Simulation summary

We ran DFT-LDA on HfIrSn (F-43m) and found that its atomic volume is 20.3 A^3/atom. When LiLuZn (P-62m) is calculated with HISS, the atomic volume is 20.8 A^3/atom. When Al3PAs2 (P3m1) is calculated with GFN1-xTB (tight binding), the atomic volume is 21.5 A^3/atom. When MgHfAg4 (Cmmm) (at 1.5 GPa) is calculated with OFR2, the atomic volume is 17.3 A^3/atom. We ran PET-OMAD-S (machine-learned potential) on Rb2LiIrI6 (P-3m1) (at 2 GPa) and found that its atomic volume is 32.5 A^3/atom. When HfZrS2Te2 (Cm) (-1% biaxial strain in the (100) plane) is calculated with rVV10, the atomic volume is 27.1 A^3/atom. We ran r2SCAN+rVV10 on PbClI (Pnma) and found that its atomic volume is 30.1 A^3/atom. We ran r²SCAN on Sc2In2AlN5 (C2/m) and found that its atomic volume is 11.3 A^3/atom. When VPd7 (I4/mmm) (+2% uniaxial strain along [110]) is calculated with HSE, the atomic volume is 14.7 A^3/atom. When Na2ScMnSe4 (P2/m) is calculated with HSE, the atomic volume is 22.5 A^3/atom. We ran MACE-MPA-0 (machine-learned potential) on SrMgAsBr (P4/nmm) and found that its atomic volume is 28.4 A^3/atom. When AgNCO (P21/m) (-1.5% uniaxial strain along [100]) is calculated with HSE06+D3, the atomic volume is 15.8 A^3/atom. When unstrained AgNCO (P21/m) is measured, the volume is 14.89 Å³/atom (diffraction). We ran r²SCAN on GdCoSi3 (Fmm2) and found that its atomic volume is 15.6 A^3/atom. When ordered Mg0.5Cd0.5Se (P-4m2) (-1.5% biaxial strain in the (100) plane) is calculated with GGA-PBEsol, the atomic volume is 26.7 A^3/atom. When K2NaH2F (Cm) is calculated with PET-MAD-S 1.6 (machine-learned potential), the atomic volume is 18.4 A^3/atom. When CaRhN (P42/mmc) is calculated with MS-B86bl, the atomic volume is 16.7 A^3/atom. We ran HSEsol on Ti2CuGe (P4/mmm) (+0.5% biaxial strain in the (001) plane) and found that its atomic volume is 14.4 A^3/atom. When Sr6SnSiNF (F-43m) is calculated with r²SCAN, the atomic volume is 27.5 A^3/atom. When CaLaNi (I4mm) is calculated with BLYP, the atomic volume is 28.5 A^3/atom. When Ca2AuAs (Fm-3m) is calculated with MS0, the atomic volume is 23.8 A^3/atom. We ran r2SCAN0 on Pb2Sn2Se2TeS (Cm) and found that its atomic volume is 29.5 A^3/atom. When MgSnO3 (R3c) is calculated with r²SCAN, the atomic volume is 11.1 A^3/atom. When La2YHf (Pmmm) is calculated with r2SCAN+SOC, the atomic volume is 31.4 A^3/atom. We ran DFT-LDA on CdN6 (C2) and found that its atomic volume is 13.0 A^3/atom. When Ca2Au3Ga (Pmm2) is calculated with HSE, the atomic volume is 22.9 A^3/atom. We ran HSE on KBr2 (C2/m) and found that its atomic volume is 42.4 A^3/atom. When CaYZn (Cm) is calculated with GGA-PBEsol (remark: doubtful: it relaxed to a cell whose proportions differ from the given one's by over 8%), the atomic volume is 27.0 A^3/atom. When Sr2CrO2Cl2 (I4/mmm) is calculated with r²SCAN (remark: not the ground state), the atomic volume is 18.2 A^3/atom. When Ba2AlTaO6 (Fm-3m) (at 10 GPa) is calculated with rSCAN, the atomic volume is 12.0 A^3/atom. We ran r2SCAN+SOC on B2PSb (R3m) and found that its atomic volume is 14.8 A^3/atom. We ran BLYP on BaPtZn (P-6m2) and found that its atomic volume is 28.2 A^3/atom. We ran HSE on NaSbSe2 (R-3m) and found that its atomic volume is 25.8 A^3/atom.